First-principles data

Formula; Space group; Theory; Remark; Result; observed
zincblende zinc selenide; F4̄3m; DFT-r2SCAN; -; "highest lattice vibrational frequency 248 cm^-1; highest zone-centre LO frequency 248 cm^-1; first moment of the normalized phonon density of states 154 cm^-1; Debye temp. (from avg. phonon frequency) 296 K; largest phonon band gap 0 cm^-1; zero-point energy 28.7 meV per atom"; zone-centre LO phonon 256 cm⁻¹ (zincblende, 300 K), Debye temperature 278.5 K (from elastic constants, ultrasonic elastic constants at low temperature)
AlOF; Pnma; DFT-r2SCAN; -; "highest lattice vibrational frequency 948 cm^-1; highest zone-centre LO frequency 944 cm^-1; first moment of the normalized phonon density of states 447 cm^-1; Debye temp. (from avg. phonon frequency) 858 K; largest phonon band gap 14 cm^-1; zero-point energy 83.2 meV per atom"; -
cubic promethium(III) oxide; -; DFT-r2SCAN; -; "highest lattice vibrational frequency 575 cm^-1; highest zone-centre LO frequency 575 cm^-1; first moment of the normalized phonon density of states 287 cm^-1; Debye temp. (from avg. phonon frequency) 551 K; largest phonon band gap 36 cm^-1; zero-point energy 53.4 meV per atom"; -
LaYO2Se; P21/m; DFT-r2SCAN; -; "highest lattice vibrational frequency 567 cm^-1; highest zone-centre LO frequency 556 cm^-1; first moment of the normalized phonon density of states 246 cm^-1; Debye temp. (from avg. phonon frequency) 472 K; largest phonon band gap 38 cm^-1; zero-point energy 45.8 meV per atom"; -
orthorhombic NaAlI₄ (sodium tetraiodoaluminate); Pnma; r²SCAN+rVV10; -; "highest lattice vibrational frequency 367 cm^-1; highest zone-centre LO frequency 367 cm^-1; first moment of the normalized phonon density of states 115 cm^-1; Debye temp. (from avg. phonon frequency) 221 K; largest phonon band gap 163 cm^-1; zero-point energy 21.4 meV per atom"; -
rhombohedral InMg₂O₆Sb; R3; DFT-r2SCAN; -; "highest lattice vibrational frequency 729 cm^-1; highest zone-centre LO frequency 729 cm^-1; first moment of the normalized phonon density of states 384 cm^-1; Debye temp. (from avg. phonon frequency) 737 K; largest phonon band gap 36 cm^-1; zero-point energy 71.4 meV per atom"; -
B19 VPt; Pmma; DFT-r2SCAN; -; "highest lattice vibrational frequency 297 cm^-1; first moment of the normalized phonon density of states 176 cm^-1; Debye temp. (from avg. phonon frequency) 338 K; largest phonon band gap 0 cm^-1; zero-point energy 32.8 meV per atom; isochoric specific heat capacity (298 K) 0.190 J g⁻¹ K⁻¹"; -
rhombohedral B₂NiO₆Si; R3̄; r²SCAN+U; -; "highest lattice vibrational frequency 1432 cm^-1; highest zone-centre LO frequency 1432 cm^-1; first moment of the normalized phonon density of states 609 cm^-1; Debye temp. (from avg. phonon frequency) 1169 K; largest phonon band gap 253 cm^-1; zero-point energy 113.3 meV per atom"; -
orthorhombic Cu₃Se₂Te₂V; Cmm2; DFT-r2SCAN; -; "highest lattice vibrational frequency 349 cm^-1; highest zone-centre LO frequency 342 cm^-1; first moment of the normalized phonon density of states 160 cm^-1; Debye temp. (from avg. phonon frequency) 306 K; largest phonon band gap 93 cm^-1; zero-point energy 29.7 meV per atom"; -
orthorhombic BF₄Ga; Pnma; DFT-r2SCAN; -; "highest lattice vibrational frequency 1153 cm^-1; highest zone-centre LO frequency 1153 cm^-1; first moment of the normalized phonon density of states 377 cm^-1; Debye temp. (from avg. phonon frequency) 724 K; largest phonon band gap 232 cm^-1; zero-point energy 70.2 meV per atom"; -
hexagonal KNbS₂; P6₃/mmc; DFT-r2SCAN; -; "highest lattice vibrational frequency 410 cm^-1; highest zone-centre LO frequency 410 cm^-1; first moment of the normalized phonon density of states 231 cm^-1; Debye temp. (from avg. phonon frequency) 444 K; largest phonon band gap 29 cm^-1; zero-point energy 43.0 meV per atom"; -
triclinic AgF₆Pt; P1̄; DFT-r2SCAN; may be too low, without LO-TO splitting; highest lattice vibrational frequency 614 cm^-1; -